Formula	Space group	System	Functional	Remark	Result	observed
InTe	P6_3/mmc, #194	-	HSE06@PBE	-	calculated band gap Eg 0.70 eV	InTe (P63/mmc): band gap 1.8 eV (film, 2 layers, scanning tunnelling spectroscopy)
rhodochrosite (MnCO3)	R-3c	+2% biaxial strain in the (10-10) plane, other dimensions held	DFT (PBE)	-	highest spin moment of any atom 4.840 μB	unstrained MnCO3 (calcite, R-3c): ordered moment 5 μB (for Mn)
NiP2S4	C2/m, #12	-	DFT (PBE)	-	D_calc 3.159 g/cm³; mean nearest-neighbor separation 2.199 Å; lattice constant a 13.79 Å; b lattice parameter 3.351 Å; unit-cell edge length c 6.365 Å; lattice angle β of the conventional cell 117.2 °	-
N7Ti4Zr3	Immm, #71	-	DFT (PBEsol)	-	density of states N(E) averaged over approximately EF ± 0.4 eV 0.387 states/eV per atom	-
HfO4Sn	P-4m2, #115	-	DFT (PBE)	doubtful	frequency of the lowest Γ-point optical mode (negative values denote imaginary frequencies) 19.20 cm^-1	-
AlGa2InSb4	Cm, #8	-	DFT-LDA	-	mean atomic volume 29.7 Å³/atom	-
AsBr4Li	C2/m, #12	-	r2SCAN+D3(BJ)	-	mean atomic volume 26.4 Å³/atom	-
Cd3S2Se2Zn	Pm, #6	+1.5% [010] uniaxial strain, lateral dimensions fixed	DFT (PBE)	-	mean nearest-neighbor separation 2.525 Å; shortest Se nearest-neighbour distance 2.504 Å; maximum first-shell bond length around selenium 2.683 Å	-